Calculated properties

* trigonal Cs3Cl2Br (space group P-3m1, no. 164): GGA-PBEsol volume 43 Å³/atom
* monoclinic In2TiSe3 (space group P21/m, no. 11): rev-vdW-DF2 volume 25 Å³/atom
* Ta2V3N5 (space group P-6m2): r²SCAN volume 10 Å³/atom
* tetragonal Mn2PtPdNi2 (space group P4/mmm, no. 123): PET-OMat-S (machine-learned potential) volume 13 Å³/atom
* NbPt3 (space group P21/m), -2.4% biaxial strain in the (010) plane: r²SCAN volume 15 Å³/atom [experiment: unstrained NbPt3 (P21/m): volume 15.35 Å³/atom (diffraction)]
* trigonal NaInHfF6 (space group P312, no. 149), +1% equibiaxial strain in (10-10): PET-MAD-S 1.6 (machine-learned potential) volume 19 Å³/atom
* Hf2VIn (space group P4/mmm), +0.5% biaxial strain in the (001) plane: MACE-MPA-0 (machine-learned potential) volume 20 Å³/atom
* PdIn (space group Pm-3m), +3.6% biaxial strain in the (110) plane: GAM volume 19 Å³/atom
* Fr2AsOF5 (space group I4mm): HSE06 volume 23 Å³/atom
* rhombohedral ScFeO3 (space group R-3c, no. 167): SOGGA volume 9 Å³/atom
* trigonal Sn6GeSi5 (space group P3m1, no. 156), -0.75% equibiaxial strain in (11-20): PET-MAD-S 1.6+D3(BJ) (machine-learned potential) volume 27 Å³/atom
* cubic YCoZn4 (space group F-43m, no. 216), under 7.5 GPa: PET-MAD-S 1.6 (machine-learned potential) volume 14 Å³/atom
* rhombohedral Na2TaBiO6 (space group R3, no. 146): GGA-PBEsol volume 12 Å³/atom
* monoclinic Pb6SSeTe4 (space group Cm, no. 8): r2SCAN+rVV10 volume 32 Å³/atom
* monoclinic Co2CuSn4 (space group C2/m, no. 12): r²SCAN volume 20 Å³/atom
* rhombohedral VTa2SiC4 (space group R3m, no. 160): GGA-PBEsol volume 10 Å³/atom
* ZrCoSi (space group Pnma), +2.4% biaxial strain in the (010) plane: AM05 volume 15 Å³/atom
* Cr3SnN (space group Pm-3m): SevenNet-l3i5 (machine-learned potential) volume 12 Å³/atom
* trigonal Ga2Al2NP3 (space group P3m1, no. 156): SevenNet-0 (machine-learned potential) volume 18 Å³/atom
* cubic TiCo4Pt (space group F-43m, no. 216), -0.5% equibiaxial strain in (111): r2SCAN+rVV10 (remark: doubtful) volume 12 Å³/atom
* K3Li2Nb5O15 (space group P4/mbm), -1.5% biaxial strain in the (110) plane: GGA-PBEsol volume 12 Å³/atom
* tetragonal Gd3HfO (space group P-4m2, no. 115): GGA-PBEsol volume 22 Å³/atom
* Magnéli phase Ti9O17: GGA-PBEsol volume 10 Å³/atom [experiment: volume 10.45 Å³/atom (diffraction)]
* orthorhombic Zn4SSe3 (space group Pmm2, no. 25): GGA-PBEsol volume 22 Å³/atom